| crystal | space group | functional | remark | highest phonon wavenumber at q = 0 (without LO–TO splitting) [cm⁻¹] | lab value |
|---|---|---|---|---|---|
| BiPbSe4Y | P2/m | r2SCAN | without LO-TO splitting | 192 | - |
| AuS2Sc | R-3m | r2SCAN | without LO-TO splitting | 416 | - |
| NaO8S2Sc | R3 | r2SCAN+rVV10 | without LO-TO splitting | 1327 | - |
| Ba5Ge2S19Zr5 | C2/m | r2SCAN+rVV10 | without LO-TO splitting | 441 | - |
| cesium tin tribromide (CsSnBr3) | I4/mcm | r2SCAN+rVV10 | without LO-TO splitting | 157 | - |
| Br2HgO2Pb2 | C2/m | r2SCAN+rVV10 | without LO-TO splitting | 540 | - |
| Cl2Li3N3 | C2/m | r2SCAN | without LO-TO splitting | 2207 | - |
| elpasolite F6GaKRb2 | - | r2SCAN | without LO-TO splitting | 549 | - |
| HfK2Li2Te4 | C2/m | r2SCAN | without LO-TO splitting | 371 | - |
| KS5SnTa | P1 | r2SCAN+rVV10 | without LO-TO splitting | 446 | - |
| Ag2BaSe2 | I41/amd | r2SCAN+rVV10 | without LO-TO splitting | 243 | - |
| TlICl | I4/mmm | r2SCAN+rVV10 | without LO-TO splitting | 188 | - |
| LuNaO2 | R-3m | HSE06 | without LO-TO splitting | 509 | - |
| lead(II) fluoride (PbF2) | Fm-3m | HSE06 | without LO-TO splitting | 242 | highest zone-centre phonon 257 cm⁻¹ (300 K, Raman scattering) |
| BiTeCl | P21/m | r2SCAN+rVV10 | without LO-TO splitting | 171 | - |
| AuCs2P | Cmcm | r2SCAN+rVV10 | without LO-TO splitting | 302 | - |
| Hf3HF11 | P1 | r2SCAN | without LO-TO splitting | 1440 | - |
| AgO6RbTa2 | Fm-3m | r2SCAN | without LO-TO splitting | 921 | - |
| FeOCl-type zirconium nitride chloride | - | r2SCAN+rVV10 | without LO-TO splitting | 660 | ZrNCl (R-3m): highest zone-centre phonon 601 cm⁻¹ (Raman scattering) |
| PbS3Zr | Pnma | PBEsol | without LO-TO splitting | 334 | - |
| LiHgBS3 | Cc | r2SCAN+rVV10 | without LO-TO splitting | 859 | - |
| Cl4I2Rb2Te | I4/m | r2SCAN+rVV10 | without LO-TO splitting | 263 | - |
| MoNbO6Rb | Cc | r2SCAN | without LO-TO splitting | 951 | - |
| KAsF6 | R3m | r2SCAN+rVV10 | without LO-TO splitting | 729 | KAsF6 (R-3): highest zone-centre phonon 703 cm⁻¹ (powder, infrared absorption) |
| boron trioxide (B2O3) | P61 | r2SCAN | without LO-TO splitting | 1276 | - |
| Sc16O21 | P-1 | r2SCAN | without LO-TO splitting | 671 | - |
| BLiO12Si5 | P21 | r2SCAN+rVV10 | without LO-TO splitting | 1205 | - |
| BiNaTe4Zn2 | P-3m1 | r2SCAN+rVV10 | without LO-TO splitting | 199 | - |
| BiCl2F | Pnma | r2SCAN+rVV10 | without LO-TO splitting | 415 | - |
| CuLuPbSSe2 | Cmcm | r2SCAN | without LO-TO splitting | 289 | - |
| KCN | R3m | HSE06 | without LO-TO splitting | 2176 | - |
| zincblende lithium iodide | F-43m | r2SCAN+rVV10 | without LO-TO splitting | 272 | LiI (Fm-3m): highest zone-centre phonon 144 cm⁻¹ (film, far-infrared transmission) |